Compound & Space group & System & Theory & Volume [Å³/atom] & observed \\
\hline
Ba3Pb3P4S16 & C2/m & - & PET-OMat-S (machine-learned potential) & 26.0 & - \\
Sn3SiC4 & P-43m & -0.5% biaxial strain in the (001) plane & PET-OMat-S (machine-learned potential) & 14.6 & - \\
WMoN$_2$ & Cc, no. 9 & -1% biaxial strain in the (001) plane & GGA-PBE & 10.1 & - \\
AlB3N3As & P3m1 & - & r²SCAN+D3(BJ) & 11.0 & - \\
Hf$_3$Ti$_3$C$_4$ & P3m1, no. 156 & at 8 GPa & r²SCAN & 13.2 & - \\
magnesium acetylide & I4/mmm, no. 139 & - & rSCAN & 12.1 & - \\
HfZrSnSiSe8 & Pmmm & - & MACE-MPA-0 (machine-learned potential) & 25.8 & - \\
B1 sodium iodide & - & -1% biaxial strain in the (111) plane & PET-OMAD-S+D3(BJ) (machine-learned potential) & 30.2 & unstrained NaI (Fm-3m): volume = 33.90 Å³/atom (diffraction) \\
SrYPt4C4 & F222 & - & revPBE & 14.8 & - \\
In$_3$GaSe$_4$ & I422, no. 97 & - & PET-MAD-S 1.6 (machine-learned potential) & 27.2 & - \\
CaNi$_2$Ga$_2$Al & Cmcm, no. 63 & - & GGA-PBE & 16.6 & - \\
Si$_3$CGe$_2$ & P3m1, no. 156 & at 8 GPa & GFN1-xTB (tight binding) & 17.5 & - \\